DFT results

[r²SCAN] Ti4NbCo (P4/mmm, tetragonal): V/N = 16 Å^3/atom
[SevenNet-l3i5 (machine-learned potential)] Sc3In2YN6 (Amm2, orthorhombic): shear modulus (VRH average) = 98.78 GPa, VRH-averaged elastic modulus E = 248.2 GPa, Poisson's ratio from the Hill-averaged bulk and shear moduli = 0.257, polycrystalline longitudinal elastic wave velocity vl = 7.157 km/s, transverse wave speed cT in a polycrystalline solid = 4.096 km/s, Debye temperature from elastic wave velocities = 581.8 K
[rev-vdW-DF2] Tl2HfCl2Br4 (C2/m, monoclinic): ΔEf = -1.5 eV/atom
[PET-OMAD-S (machine-learned potential)] Au2CuAl (P4/mmm) (remark: without LO-TO splitting): maximum zone-center phonon frequency (no LO-TO splitting) = 224 cm⁻¹
[GGA-PBEsol] ordered Mg1.5Cd1.5Zn2Sn (I4/mmm, tetragonal) (remark: doubtful: the cell and its end members may not have kept one structure): mixing energy relative to Mg3Zn2Sn and Cd3Zn2Sn in the P4/mmm structure = -19.54 meV/atom
[r²SCAN] delafossite CuAlO2 (R-3m, rhombohedral), uniaxially strained by +1.6% along [11-20], zero transverse strain: lowest zone-center optical phonon frequency (negative if imaginary) = 158.5 cm⁻¹, one-third of the trace of the high-frequency dielectric tensor = 5.203, n_avg (long-wavelength limit, mean over directions) = 2.281 [measured: unstrained CuAlO2 (R-3m): electronic permittivity 3.6 (single crystal, along c, refractive index from interference fringes)]
[EV93] ScSbNi2O6 (R3, rhombohedral), -1.5% equibiaxial strain in (11-20) (remark: not the ground state): maximum site-projected spin moment = 1.604 Bohr magnetons [measured: unstrained ScSbNi2O6 (R3): ordered moment 1.72 μB (for Ni, 4 K, neutron powder diffraction)]
[HSE06+D3(BJ)] Mg2V2IBr7 (Cm) (remark: not the ground state): ΔEf = -1.7 eV/atom
[GW (G₀W₀@r²SCAN)] B3As2Sb (P3m1, trigonal), -2.25% equibiaxial strain in (10-10): calculated min. direct gap = 2.212 eV
[HLE17] Mg2In2S3Te2 (P-3m1, trigonal): calculated min. direct gap = 2.074 eV
[r²SCAN] GaSn2 (C2/m, monoclinic): V/N = 25 Å^3/atom
[GGA-PBEsol] SrCdSi (I-4m2, tetragonal): resistivity ρ at 300 K = 62 uOhm cm